Calculations on alpha-SnO with r²SCAN+D3(BJ) (remark: doubtful: the gap is so narrow that the bands may be crossed or inverted) yield a calculated minimum direct band gap of 2.142 eV. Experimentally, SnO (P4/nmm) has a smallest direct gap of 2.5 eV.

With LAK, we obtain for AlInN₂ (Pna2₁, orthorhombic) a calculated minimum direct band gap of 2.286 eV. Experiment gives Al0.5In0.5N (alloy, wurtzite, P63mc) an optical gap of 2.56 eV (film, sputtered on sapphire, degenerate n-type 10^20-10^21 cm-3, Burstein-Moss shifted).

With HSE06@PBE, we obtain for a sheet of InTe (P63/mmc) (1 layer) a calculated minimum direct band gap of 2.276 eV. As measured, InTe (P63/mmc) has a band gap of 2.1 eV (film, 1 layer, scanning tunnelling spectroscopy).

Calculations on a (101)-oriented surface of tetragonal ZrO₂ (8.8 Å thin film) with HSE06@PBE yield a calculated minimum direct band gap of 5.882 eV. Experiment gives ZrO2 (tetragonal, P42/nmc) a smallest direct gap of 5.87 eV (film, nanostructure, 5 nm layers in Al2O3 nanolaminate, Al2O3 absorption subtracted, optical transmission and reflection).

Calculations on SnGeO4 (Cmmm) with PBE+D3(BJ) yield a calculated minimum direct band gap of 0.829 eV.

With HSE06@PBE, we obtain for a sheet of Mo2SSe3 (P2/m) (2 layers) a calculated minimum direct band gap of 1.788 eV.

With DFT-PBE, we obtain for a (112̄0)-oriented surface of AlGaIn₂P₄ (P3m1, trigonal) (10.1 Å thin film) a calculated minimum direct band gap of 1.561 eV.

Calculations on a (001)-oriented slab of AgCl (around 11 Å in thickness) with HSE06@PBE yield a calculated minimum direct band gap of 3.767 eV.

Calculations on a (112̄0)-oriented surface of ZnCdS₂ (R3m, rhombohedral) (3.9 Å thin film) with DFT-HSE06 yield a calculated minimum direct band gap of 3.603 eV.

With DFT-HSE06, we obtain for a (112̄0)-oriented surface of CdMgS₂ (P3m1, trigonal) (6.2 Å thin film) a calculated minimum direct band gap of 3.553 eV.

With rev-vdW-DF2, we obtain for a sheet of BN (P-6m2) (2 layers) a calculated minimum direct band gap of 4.516 eV. Experimentally, BN (hexagonal (layered), P63/mmc) has a smallest direct gap of 6.42 eV (film, 300 K, photocurrent excitation spectroscopy).

Calculations on a two-dimensional (2D) nanosheet of B₂CSe (R3m, rhombohedral) (1-layer) with DFT (LDA) yield a calculated minimum direct band gap of 3.504 eV.

Calculations on the (100) surface of SrCaH4 (Pmn21) (7.5 Å film) with optB88-vdW yield a calculated minimum direct band gap of 3.503 eV.

With DFT-HSE06, we obtain for a (010)-oriented surface of beta-PtI₂ (8.5 Å thin film) (remark: doubtful: the step to a band edge, which was taken from another method's bands, may not hold here) a calculated minimum direct band gap of 0.859 eV.

Calculations on Hg₆Si₂O₇ (C2/m, monoclinic) with HSEsol yield a calculated minimum direct band gap of 2.522 eV.

With PBE+D3(BJ), we obtain for a sheet of Janus SnSSe (P3m1) (2 layers) a calculated minimum direct band gap of 1.196 eV.

With DFT-HSE06, we obtain for a (001)-oriented surface of TiHfO₄ (P2/c, monoclinic) (7.7 Å thin film) a calculated minimum direct band gap of 3.791 eV.

With HSE06@PBE, we obtain for the (110) surface of 3C-SiC (F-43m) (12.3 Å film, hydrogen-capped) a calculated minimum direct band gap of 2.762 eV. When bulk SiC (3C, F-43m) is measured, the smallest direct gap is 6.0 eV (298 K).

With DFT-r2SCAN, we obtain for Cd2MgSe3 (I-4m2) a calculated minimum direct band gap of 1.713 eV.

Calculations on a (112̄0)-oriented surface of LiBSe₂ (P3m1, trigonal) (7.0 Å thin film) with HSE06@PBE yield a calculated minimum direct band gap of 2.428 eV.

With DFT-PBE, we obtain for a (001)-oriented slab of KI (approx. thickness 11 Å, Na instead of the outermost K) a calculated minimum direct band gap of 3.356 eV.

Calculations on the (11-20) surface of Cd2SSe (P3m1) (4.3 Å film) with HSE06@PBE yield a calculated minimum direct band gap of 3.063 eV.

With DFT-r2SCAN, we obtain for the (110) surface of chalcopyrite CuGaS2 (I-42d) (7.5 Å film) a calculated minimum direct band gap of 1.781 eV. In the lab, bulk CuGaS2 (I-42d) shows a band gap of 2.4 eV.

With HSEsol, we obtain for HfCaO₂Te (I4mm, tetragonal) a calculated minimum direct band gap of 2.377 eV.

Calculations on a (110)-oriented surface of 3C-GaP (15.6 Å thin film) with PBEsol+SOC yield a calculated minimum direct band gap of 1.677 eV. When bulk GaP (F-43m) is measured, the smallest direct gap is 2.78 eV (E0 end point of the alloy series).

Calculations on a (100)-oriented surface of SnPb₄S₄Se (I4mm, tetragonal) (6.4 Å thin film) with HSEsol yield a calculated minimum direct band gap of 1.393 eV.

With DFT (LDA), we obtain for a two-dimensional (2D) nanosheet of GeBrI (P3m1, trigonal) (3 ML) a calculated minimum direct band gap of 1.709 eV.

Calculations on a (100)-oriented surface of HgSO₄ (Pmn2₁, orthorhombic) (13.1 Å thin film) with DFT-r2SCAN yield a calculated minimum direct band gap of 2.391 eV.

With PBE0@PBE, we obtain for a (100)-oriented surface of ZnMgO₂ (Pmn2₁, orthorhombic) (9.9 Å thin film) a calculated minimum direct band gap of 4.576 eV. Experiment gives ZnMgO2 (alloy, P63mc) a band gap of 4.5 eV (film).

With optB88-vdW, we obtain for a sheet of W2Mo2S5Se3 (Cm) (2 layers) a calculated minimum direct band gap of 1.082 eV.

Calculations on a sheet of Ga4Se3S (Cm) (1 layer) with HSE06@PBE yield a calculated minimum direct band gap of 3.041 eV.

Calculations on Sn2AsBr (Pmn21) with HSE03 yield a calculated minimum direct band gap of 1.098 eV.